| Compound | Symmetry | Functional | V/N [Å³ per atom] | experiment |
|---|---|---|---|---|
| monoclinic Na$_{3}$TaO$_{4}$ (sodium orthotantalate) | P2/c, No. 13 | r²SCAN+rVV10 | 12 | - |
| tetragonal VF$_{2}$ (vanadium difluoride) | P4$_{2}$/mnm, No. 136 | r²SCAN | 12 | volume 12.44 Å³/atom (diffraction) |
| Nb8SiO22 | C2 | r²SCANh | 13 | - |
| ordered WTe0.5Se0.5S | Pm | r²SCAN+rVV10 | 21 | - |
| trigonal Cu$_{2}$InGaO$_{4}$ | P$\bar{3}$m1, No. 164 | r²SCAN+rVV10 | 12 | - |
| trigonal Ni$_{15}$Ge$_{2}$O$_{19}$ | P$\bar{3}$1m, No. 162 | r²SCAN+U | 11 | - |
| monoclinic TlLa$_{2}$Mo$_{2}$O$_{8}$(AsO$_{4}$) | C2/c, No. 15 | r²SCAN | 15 | - |
| Heusler ScPd$_{2}$Sn | Fm$\bar{3}$m, No. 225 | GGA-PBEsol | 17 | volume 17.19 Å³/atom (diffraction) |
| hexagonal Ba$_{3}$IrN$_{3}$ | P6$_{3}$/m, No. 176 | r²SCAN | 23 | - |
| orthorhombic LaInSe$_{2}$ | Amm2, No. 38 | r²SCAN+rVV10 | 26 | - |
| orthorhombic MgCdGeO$_{4}$ | Pnma, No. 62 | HSE | 12 | - |
| cubic Rb$_{2}$Ge$_{2}$O$_{3}$ | I2$_{1}$3, No. 199 | r²SCAN+rVV10 | 20 | - |
| monoclinic Rb$_{2}$HgSiTe$_{4}$ | C2, No. 5 | r²SCAN+rVV10 | 38 | - |
| BGO (bismuth orthogermanate) | - | HSE | 16 | volume 15.22 Å³/atom (diffraction) |
| orthorhombic CsZnP | Cmce, No. 64 | r²SCAN+rVV10 | 30 | - |
| orthorhombic V$_{2}$O$_{5}$ (divanadium pentoxide) | Ama2, No. 40 | HSE | 18 | V2O5 (Pmmn): volume 12.80 Å³/atom (292 K, diffraction) |